How well do first-principles methods describe C5H6N3Br (P-1)?

### Volume
| source | value | notes |
|---|---|---|
| r2SCAN+rVV10 | 10.73 Å³/atom | calculated |
| expt. | 11.47 Å³/atom | 293 K, diffraction |